Computed values

With GLLB-SC, we obtain for SZn (No. 216) (same cell size and shape as ZnSe) a hole mass (harmonic mean over directions) of 0.400 m_e. Experiment gives unstrained SZn (zincblende, F-43m) a hole mass of 0.59 m_e (300 K).
With DFT-PBEsol, we obtain for Be (P63/mmc) (remark: doubtful) a phonon-limited resistivity at 300 K of 3.4 μΩ cm. Experiment gives Be (P63/mmc) a resistivity of 4 μΩ cm (298 K, conductivity).
With DFT (LDA), we obtain for L21 Au2InTi a volume of 17.1 Å³ per atom. When it is measured, the volume is 17.38 Å³/atom (diffraction).
With DFT-PBEsol, we obtain for AuGeInPd (No. 156) an elastic constant C13 of 111.5 GPa, an elastic constant C33 of 122.1 GPa, an elastic constant C44 of 50.40 GPa, a Drude plasma energy (mean over directions) of 6.699 eV, a Drude plasma energy (in the basal plane) of 7.220 eV and a Drude plasma energy (along c) of 5.511 eV.
Calculations on rock-salt MgS (No. 225) ([001] axis strained by +3%, remaining dimensions unchanged) with DFT-PBEsol yield an energy relative to the unstrained cell of 6.531 meV/atom and a uniaxial stress, positive in tension of 3.851 GPa.
With DFT-PBEsol, we obtain for perovskite AlCTi3 a volume of 14.2 Å³ per atom.
Calculations on CaSnN2 (R-3m) with PET-MAD-S 1.6 (machine-learned potential) yield a volume of 19.2 Å³ per atom.
With DFT-r2SCAN, we obtain for PtCu2 (I4/mmm) a resistivity times mean free path, ρλ (in the basal plane) of 7.418 10⁻¹⁶ Ω m² and a resistivity times mean free path, ρλ (along c) of 10.33 10⁻¹⁶ Ω m².
Calculations on HInO2 (Pmn21) with PET-OMAD-S (machine-learned potential) yield a shear modulus (Hill average) of 67.15 GPa, a Young's modulus (Hill average) of 171.8 GPa, a Poisson's ratio (Hill average) of 0.279, a longitudinal speed of sound in a polycrystal of 5.960 km/s, a transverse speed of sound in a polycrystal of 3.297 km/s and an elastic Debye temperature of 508.7 K.
Calculations on wurtzite ZnO (P63mc) (at 12 GPa) with PET-OMAD-S (machine-learned potential) yield an elastic constant C44 of 22.94 GPa, a Poisson's ratio (Hill average) of 0.434, a longitudinal speed of sound in a polycrystal of 6.134 km/s, a transverse speed of sound in a polycrystal of 2.091 km/s and an elastic Debye temperature of 318.4 K. When ZnO (P63mc) at ambient pressure is measured, the C44 is 42.47 GPa, the longitudinal speed of sound is 5.96 km/s (Voigt-Reuss-Hill average of measured elastic constants) and the transverse speed of sound is 3 km/s. When ZnO (wurtzite, P63mc) at ambient pressure is measured, the Poisson's ratio is 0.353 (single crystal, average computed from measured stiffnesses) and the Debye temperature is 416 K (calorimetric, low-temperature limit).
Calculations on AuCu3-type In3Y (No. 221) (biaxial ε∥ = +1%, (001) plane) with DFT (LDA) yield a volume of 23.3 Å³ per atom. Experiment gives unstrained In3Y (Pm-3m) a volume of 24.33 Å³/atom (diffraction).
With SevenNet-l3i5 (machine-learned potential), we obtain for breithauptite (NiSb) (No. 194) (uniaxially strained by -1.5% along [0001]) an energy relative to the unstrained cell of 1.490 meV/atom and a uniaxial stress, positive in tension of -1.835 GPa.
Calculations on c-AsB (biaxial ε∥ = -1.5%, (001) plane) with DFT-PBEsol yield a volume of 13.3 Å³ per atom. Measurements on unstrained AsB (F-43m) find a volume of 13.63 Å³/atom (diffraction).
Calculations on C4HfNb2Ta (No. 119) with DFT-r2SCAN yield a bulk modulus of 302 GPa.
Calculations on C15 TaV2 with PW91 yield a density of states within about 0.2 eV of the Fermi level of 1.274 states/eV per atom.
With DFT-PBEsol, we obtain for PbSnSeTe (R3m) an elastic constant C44 of 48.46 GPa, a Poisson's ratio (Hill average) of 0.253, a longitudinal speed of sound in a polycrystal of 3.466 km/s, a transverse speed of sound in a polycrystal of 1.994 km/s and an elastic Debye temperature of 212.9 K. In experiments on PbSnSeTe (alloy, Fm-3m), the Debye temperature is 180 K (from elastic constants, from measured sound speeds).